Q: What does PBEsol give for orthorhombic barium bromide?
A: The shear modulus (Hill average) is 10.48 GPa, the Young's modulus (Hill average) is 27.98 GPa, the Poisson's ratio (Hill average) is 0.334, the longitudinal speed of sound in a polycrystal is 2.904 km/s and the transverse speed of sound in a polycrystal is 1.449 km/s.

Q: What does PET-OMAD-S (machine-learned potential) give for KLi3I4 [Pm-3m]?
A: The shear modulus (Hill average) is 9.99 GPa, the Young's modulus (Hill average) is 25.32 GPa, the highest zone-centre vibration of the computed cell is 196.7 cm⁻¹, the Poisson's ratio (Hill average) is 0.267, the longitudinal speed of sound in a polycrystal is 2.891 km/s and the transverse speed of sound in a polycrystal is 1.630 km/s.

Task: estimate the PET-OMAD-S (machine-learned potential) result for Ti2FeRe [P4/mmm].
Answer: shear modulus (Hill average) 79.35 GPa, Young's modulus (Hill average) 210.4 GPa, highest zone-centre vibration of the computed cell 330.1 cm⁻¹, energy of mixing from TiRe and TiFe in the Pm-3m structure 50.74 meV/atom, Poisson's ratio (Hill average) 0.326 and longitudinal speed of sound in a polycrystal 5.468 km/s

Q: What does MACE-MPA-0 (machine-learned potential) give for BaLi5 [P6/mmm, No. 191]?
A: The shear modulus (Hill average) is 7.01 GPa, the Young's modulus (Hill average) is 17.49 GPa, the elastic constant C11 is 19.87 GPa, the elastic constant C12 is 7.32 GPa, the elastic constant C13 is 7.59 GPa and the elastic constant C33 is 19.54 GPa.

Task: estimate the PBEsol result for zinc-blende boron phosphide [F-43m, No. 216].
Answer: shear modulus (Hill average) 163.6 GPa, Young's modulus (Hill average) 371.1 GPa, elastic constant C11 346.1 GPa, elastic constant C12 80.76 GPa, elastic constant C44 188.3 GPa and Poisson's ratio (Hill average) 0.135
As measured, it has a shear modulus of 157 GPa (polycrystal, derived from nanoindentation modulus and X-ray bulk modulus), a Young's modulus of 324 GPa, a C11 of 315 GPa (293 K), a C12 of 100 GPa (293 K), a C44 of 160 GPa (293 K) and a Poisson's ratio of 0.15 (polycrystal, derived from nanoindentation modulus and X-ray bulk modulus).

Q: What does PET-OMAD-S (machine-learned potential) give for rock-salt LaP [Fm-3m]?
A: The shear modulus (Hill average) is 19.05 GPa, the Young's modulus (Hill average) is 52.06 GPa, the elastic constant C11 is 147.8 GPa, the elastic constant C12 is 23.51 GPa, the elastic constant C44 is 6.11 GPa and the highest zone-centre vibration of the computed cell is 167.1 cm⁻¹.

Task: estimate the PET-OMAD-S (machine-learned potential) result for CsCl-type LiAg.
Answer: shear modulus (Hill average) 14.49 GPa, Young's modulus (Hill average) 39.50 GPa, elastic constant C11 51.88 GPa, elastic constant C12 46.02 GPa, elastic constant C44 35.48 GPa and Poisson's ratio (Hill average) 0.363

Q: What does PBEsol give for Cd4Te3S [P-43m]?
A: The shear modulus (Hill average) is 14.60 GPa, the Young's modulus (Hill average) is 39.60 GPa, the highest zone-centre vibration of the computed cell is 239.5 cm⁻¹, the energy of mixing from CdTe and CdS in the F-43m structure is 25.75 meV/atom, the Poisson's ratio (Hill average) is 0.356 and the longitudinal speed of sound in a polycrystal is 3.393 km/s.

Q: What does PBEsol give for wurtzite ZnO [P63mc] (-0.5% biaxial strain in the (0001) plane)?
A: The shear modulus (Hill average) is 39.06 GPa, the Young's modulus (Hill average) is 107.8 GPa, the elastic constant C11 is 204.1 GPa, the elastic constant C12 is 128.8 GPa and the elastic constant C13 is 114.8 GPa.
In experiments on unstrained ZnO (P63mc), the shear modulus is 45.6 GPa (ceramic, pore-free), the Young's modulus is 120 GPa (303 K) and the C13 is 104.6 GPa (bulk). In experiments on unstrained ZnO (wurtzite, P63mc), the C12 is 119.7 GPa. In experiments on unstrained ZnO (zincite, P63mc), the C11 is 209 GPa (single crystal, 298 K).

Q: What does PBEsol give for Ga2AlSbAs2 [I-4m2, No. 119]?
A: The shear modulus (Hill average) is 36.85 GPa, the Young's modulus (Hill average) is 92.58 GPa, the elastic constant C11 is 121.0 GPa, the elastic constant C12 is 24.14 GPa and the elastic constant C13 is 46.20 GPa.

Q: What does PBEsol give for α-germanium telluride ((11-20) in-plane biaxial strain of +2%)?
A: The shear modulus (Hill average) is 28.00 GPa, the Young's modulus (Hill average) is 66.80 GPa, the energy relative to the unstrained cell is 5.989 meV/atom, the mean in-plane stress, positive in tension is 1.722 GPa and the Poisson's ratio (Hill average) is 0.193.
In experiments on unstrained GeTe (R3m), the shear modulus is 20 GPa (resonant ultrasound spectroscopy at room temperature) and the Young's modulus is 50.9 GPa (resonant ultrasound spectroscopy at room temperature). In experiments on unstrained GeTe (rhombohedral, R3m), the Poisson's ratio is 0.25 (ceramic, 300 K, derived from ultrasonic sound velocities).

Q: What does PET-OMAD-S (machine-learned potential) give for Mg3LuSc2 [P-3m1, No. 164]?
A: The shear modulus (Hill average) is 22.68 GPa, the Young's modulus (Hill average) is 58.54 GPa, the highest zone-centre vibration of the computed cell is 243.1 cm⁻¹, the energy of mixing from MgLu and MgSc in the Pm-3m structure is 22.95 meV/atom, the Poisson's ratio (Hill average) is 0.290 and the longitudinal speed of sound in a polycrystal is 4.380 km/s.

Q: What does PET-OMat-S (machine-learned potential) give for magnesium germanium nitride (MgGeN2) [R-3m, No. 166]?
A: The shear modulus (Hill average) is 139.9 GPa, the Young's modulus (Hill average) is 336.6 GPa, the elastic constant C11 is 427.2 GPa, the elastic constant C12 is 110.5 GPa, the elastic constant C13 is 46.84 GPa and the elastic constant C33 is 440.4 GPa.

Task: estimate the r2SCAN result for RbO3Br [R3m, No. 160].
Answer: shear modulus (Hill average) 14.78 GPa, Young's modulus (Hill average) 36.65 GPa, elastic constant C11 48.04 GPa, elastic constant C12 14.41 GPa and elastic constant C13 15.15 GPa

Task: estimate the PET-OMAD-S (machine-learned potential) result for niobium diphosphide (NbP2) [C2/m, No. 12].
Answer: shear modulus (Hill average) 88.97 GPa, Young's modulus (Hill average) 221.8 GPa, Poisson's ratio (Hill average) 0.246, longitudinal speed of sound in a polycrystal 6.946 km/s, transverse speed of sound in a polycrystal 4.029 km/s and elastic Debye temperature 532.3 K

Task: estimate the PET-OMAD-S (machine-learned potential) result for KLiS [P4/nmm, No. 129].
Answer: shear modulus (Hill average) 18.11 GPa, Young's modulus (Hill average) 44.96 GPa, elastic constant C11 55.12 GPa, elastic constant C12 14.15 GPa, elastic constant C13 19.63 GPa and elastic constant C33 44.39 GPa

Q: What does PET-OMAD-S (machine-learned potential) give for B1 barium oxide?
A: The shear modulus (Hill average) is 38.11 GPa, the Young's modulus (Hill average) is 97.31 GPa, the elastic constant C11 is 132.5 GPa, the elastic constant C12 is 42.67 GPa, the elastic constant C44 is 34.14 GPa and the Poisson's ratio (Hill average) is 0.277.
As measured, it has a shear modulus of 36.79 GPa (rock salt, 296 K, adiabatic, Hill average of single-crystal constants, ultrasonic pulse), a C11 of 121 GPa (rocksalt), a C12 of 50 GPa, a C44 of 34.4 GPa (cubic, single crystal, 298 K) and a Poisson's ratio of 0.297 (rock salt, 298 K, adiabatic, Hill average of single-crystal constants, ultrasonic pulse).

Q: What does PBEsol give for GaAlN2 [P4/mmm, No. 123] (-0.75% uniaxial strain parallel to [110])?
A: The shear modulus (Hill average) is 185.1 GPa, the Young's modulus (Hill average) is 446.0 GPa, the energy relative to the unstrained cell is 0.518 meV/atom, the uniaxial stress, positive in tension is -2.258 GPa and the Poisson's ratio (Hill average) is 0.205.

Q: What does PET-OMAD-S (machine-learned potential) give for otavite (CdCO3) [R-3c]?
A: The shear modulus (Hill average) is 35.62 GPa, the Young's modulus (Hill average) is 95.53 GPa, the elastic constant C11 is 186.0 GPa, the elastic constant C12 is 97.00 GPa, the elastic constant C13 is 75.86 GPa and the elastic constant C33 is 98.82 GPa.

Q: What does LDA give for beta-magnesium arsenide?
A: The shear modulus (Hill average) is 26.29 GPa, the Young's modulus (Hill average) is 68.68 GPa, the elastic constant C11 is 106.4 GPa, the elastic constant C12 is 51.43 GPa and the elastic constant C13 is 30.53 GPa.

Q: What does PET-OMat-S (machine-learned potential) give for Zr2HfC [P63/mmc, No. 194]?
A: The shear modulus (Hill average) is 59.02 GPa, the Young's modulus (Hill average) is 150.6 GPa, the elastic constant C11 is 227.0 GPa, the elastic constant C12 is 77.47 GPa, the elastic constant C13 is 57.17 GPa and the elastic constant C33 is 181.5 GPa.

Task: estimate the PET-MAD-S 1.6 (machine-learned potential) result for GaScN2 [R-3m, No. 166].
Answer: shear modulus (Hill average) 132.0 GPa, Young's modulus (Hill average) 332.1 GPa, elastic constant C11 444.6 GPa, elastic constant C12 144.8 GPa, elastic constant C13 103.0 GPa and elastic constant C33 470.2 GPa

Q: What does PBEsol give for antifluorite magnesium silicide (-3% uniaxial strain parallel to [001])?
A: The shear modulus (Hill average) is 45.38 GPa, the Young's modulus (Hill average) is 109.0 GPa, the energy relative to the unstrained cell is 6.975 meV/atom, the uniaxial stress, positive in tension is -3.396 GPa, the Poisson's ratio (Hill average) is 0.201 and the longitudinal speed of sound in a polycrystal is 7.676 km/s.
As measured, unstrained Mg2Si (Fm-3m) has a shear modulus of 47.6 GPa (single crystal, isotropic average of measured single-crystal elastic constants), a Young's modulus of 117.7 GPa and a Poisson's ratio of 0.18.

Q: What does rSCAN give for rock-salt RbBr [Fm-3m]?
A: The shear modulus (Hill average) is 7.17 GPa, the Young's modulus (Hill average) is 18.34 GPa, the elastic constant C11 is 34.25 GPa, the elastic constant C12 is 3.62 GPa and the elastic constant C44 is 4.07 GPa.
Measurements on RbBr (Fm-3m) find a shear modulus of 6.46 GPa, a Young's modulus of 16.71 GPa (NaCl structure, polycrystal, 298 K, Voigt-Reuss-Hill average of single-crystal constants, from single-crystal elastic constants), a C11 of 31.6 GPa (295 K), a C12 of 5 GPa (cubic, single crystal, 300 K) and a C44 of 3.85 GPa (rock salt, single crystal).

Q: What does PBEsol give for zinc-blende copper(I) bromide (pressurized to 1.5 GPa)?
A: The shear modulus (Hill average) is 11.80 GPa, the Young's modulus (Hill average) is 33.30 GPa, the elastic constant C11 is 71.19 GPa, the elastic constant C12 is 58.48 GPa and the elastic constant C44 is 17.84 GPa.
When CuBr (F-43m) at ambient pressure is measured, the C11 is 43.5 GPa, the C12 is 34.9 GPa and the C44 is 14.7 GPa.

Task: estimate the PBE result for rock-salt lead telluride.
Answer: shear modulus (Hill average) 23.78 GPa, Young's modulus (Hill average) 59.22 GPa, elastic constant C11 104.1 GPa, elastic constant C12 6.05 GPa, elastic constant C44 13.98 GPa and Poisson's ratio (Hill average) 0.245
When it is measured, the shear modulus is 22.6 GPa, the Young's modulus is 54.1 GPa (300 K, ultrasonic pulse-echo), the C11 is 107.95 GPa (single crystal, 303.2 K), the C12 is 7 GPa (single crystal, 300 K), the C44 is 13 GPa (altaite, 298 K) and the Poisson's ratio is 0.28 (300 K, ultrasonic pulse-echo).

Q: What does PET-MAD-S 1.6 (machine-learned potential) give for Cu2PdH2 [I4/mmm]?
A: The shear modulus (Hill average) is 37.30 GPa, the Young's modulus (Hill average) is 102.6 GPa, the elastic constant C11 is 178.8 GPa, the elastic constant C12 is 87.70 GPa, the elastic constant C13 is 126.1 GPa and the elastic constant C33 is 234.4 GPa.

Q: What does PBEsol give for ScInN2 [P4/mmm] (+1.2% shear strain between [001] and [110])?
A: The shear modulus (Hill average) is 121.1 GPa, the Young's modulus (Hill average) is 301.0 GPa, the energy relative to the unstrained cell is 0.693 meV/atom, the shear stress is 1.561 GPa and the Poisson's ratio (Hill average) is 0.243.

Task: estimate the PET-OMAD-S (machine-learned potential) result for NiCuAl2 [R3m, No. 160].
Answer: shear modulus (Hill average) 38.02 GPa, Young's modulus (Hill average) 103.1 GPa, elastic constant C11 166.6 GPa, elastic constant C12 89.85 GPa, elastic constant C13 81.85 GPa and elastic constant C33 240.7 GPa

Q: What does PET-OMat-S (machine-learned potential) give for Al4AsP3 [P-43m, No. 215]?
A: The shear modulus (Hill average) is 45.09 GPa, the Young's modulus (Hill average) is 113.6 GPa, the highest zone-centre vibration of the computed cell is 415.6 cm⁻¹, the energy of mixing from AlP and AlAs in the F-43m structure is 4.913 meV/atom, the Poisson's ratio (Hill average) is 0.260 and the Vickers hardness (empirical estimate) is 6.808 GPa.

Task: estimate the PET-OMAD-S (machine-learned potential) result for FeSi-type osmium monosilicide.
Answer: shear modulus (Hill average) 64.51 GPa, Young's modulus (Hill average) 174.6 GPa, elastic constant C11 223.5 GPa, elastic constant C12 186.4 GPa, elastic constant C44 138.2 GPa and Poisson's ratio (Hill average) 0.354

Task: estimate the PET-OMAD-S (machine-learned potential) result for niobium phosphide (NbP) [I41md, No. 109].
Answer: shear modulus (Hill average) 92.13 GPa, Young's modulus (Hill average) 235.4 GPa, elastic constant C11 288.3 GPa, elastic constant C12 153.3 GPa, elastic constant C13 121.0 GPa and elastic constant C33 237.2 GPa
In experiments on it, the C11 is 350 GPa (tetragonal non-centrosymmetric, single crystal, 77 K, ultrasound pulse-echo) and the C33 is 280 GPa (tetragonal, 1.8 K, ultrasound pulse-echo with density).